DFT results

TaNb3As2N2 (space group Pmm2, #25) / r2SCAN meta-GGA / theoretical band gap 0.00 eV
Ruddlesden-Popper Sr2TiO4 (space group I4/mmm), +2% biaxial strain in the (110) plane, other dimensions held / DFT (PBE) (remark: without LO-TO splitting) / ω_max(Γ) 505 cm-1; vs expt.: unstrained Sr2TiO4 (I4/mmm): highest zone-centre phonon 578 cm⁻¹ (powder, Raman)
GdCr6Ga6 intermetallic (space group Immm, #71) / PBE+U / largest on-site spin moment 6.910 μ_B
Ga2Al2NAs3 (space group R3m, #160) / PBE+D3(BJ) (remark: doubtful: it includes the strain energy of another functional's geometry) / formation enthalpy -0.19 eV per atom